First-principles data

PBE gives MnFeCo6 (space group P4/mmm) (under biaxial strain of -0.8% in the (110) plane) (remark: doubtful) a calculated band gap of 0.0 eV.

r2SCAN gives SnSi6C7 (space group R3m) (ε_[0001] = -2.25%, uniaxial) a calculated band gap of 0.8 eV.

HSE06@PBE predicts that Mo4Se3Te5 (space group P3m1) has a calculated band gap of 0.9 eV.

AM05 gives AgTlSe (space group Pnma) (on the lattice of AgTlTe) a calculated band gap of 0.0 eV.

HSE06 gives cubic SrTiO3 (space group Pm-3m) (+1.6% [110] uniaxial strain, lateral dimensions fixed) a calculated band gap of 3.2 eV. Experimentally, unstrained SrTiO3 (cubic perovskite, Pm-3m) has a band gap of 3.3 eV (indirect, approximate).

PBE predicts that KAgH2O2 (space group Amm2) (remark: doubtful: the gap is so narrow that the bands may be crossed or inverted) has a calculated band gap of 0.1 eV.

HSE06 predicts that FePS3 (space group C2/m) (+2.4% biaxial strain in the (001) plane, other dimensions held) (remark: not the ground state) has a calculated band gap of 2.7 eV.

MS2 gives Ba2ZnTeO6 (space group Fm-3m) a calculated band gap of 1.1 eV. Experimentally, Ba2ZnTeO6 (12-layer polytype, R-3m) has a band gap of 3.52 eV (powder, UV-visible absorption).

PBEsol gives ZnIn2Se4 (space group Aem2) (+2.4% biaxial strain in the (001) plane) a calculated band gap of 0.8 eV. In experiments on unstrained ZnIn2Se4 (defect chalcopyrite, I-4), the band gap is 1.82 eV (298 K).

vdW-DF-cx predicts that Ca2HfSnO6 (space group C2/m) (on the lattice of Sr2HfSnO6) has a calculated band gap of 3.2 eV.

PBE predicts that Sr2Si (space group Fm-3m) (constrained to the Ca2Si lattice) (remark: doubtful: the gap is so narrow that the bands may be crossed or inverted) has a calculated band gap of 0.0 eV.

PBE gives VMnN (space group I41md) (ε_[100] = +1.5%, uniaxial) (remark: doubtful) a calculated band gap of 0.0 eV.

HSE06@PBE gives Ga2PAs (space group Cm) (under biaxial strain of +1.5% in the (001) plane) a calculated band gap of 1.4 eV. Experiment gives unstrained GaP0.5As0.5 (alloy, F-43m) a band gap of 2.05 eV.

HSE06@PBE gives Na2CsS3 (space group Amm2) a calculated band gap of 2.3 eV.

TPSS gives SrCaHfZrO6 (space group F-43m) a calculated band gap of 3.6 eV.

WC predicts that HfZrO4 (space group P-4m2) has a calculated band gap of 4.2 eV.

MS2 gives chalcopyrite BeSiAs2 (space group I-42d) a calculated band gap of 1.4 eV.

HSE06 gives rock-salt ScN (space group Fm-3m) (remark: doubtful: the step to a band edge, which was taken from another method's bands, may not hold here) a calculated band gap of 0.9 eV. Experiment gives it a band gap of 0.9 eV.

AM05 predicts that PdHgPb4 (space group I422) (+2% uniaxial strain along [001], other dimensions held) has a calculated band gap of 0.0 eV.

rev-vdW-DF2 gives MoWTe4 (space group P-6m2) a calculated band gap of 0.7 eV.

r2SCAN gives GeSi3O8 (space group C2/m) (-2.4% biaxial strain in (001), no Poisson relaxation) a calculated band gap of 5.5 eV.

GW (G0W0 from PBE) predicts that matlockite (PbFCl) (space group P4/nmm) has a calculated band gap of 5.2 eV. Experiment gives PbFCl (P4/nmm) an optical gap of 4.59 eV (single crystal, transmission edge).

GW (G0W0 from PBE) predicts that beta-SiC (+2.4% [001] uniaxial strain, lateral dimensions fixed) has a calculated band gap of 2.0 eV. In experiments on unstrained SiC (β, sphalerite, F-43m), the band gap is 2.3 eV (298 K).

r2SCAN gives InGaSbP (space group R3m) a calculated band gap of 0.0 eV.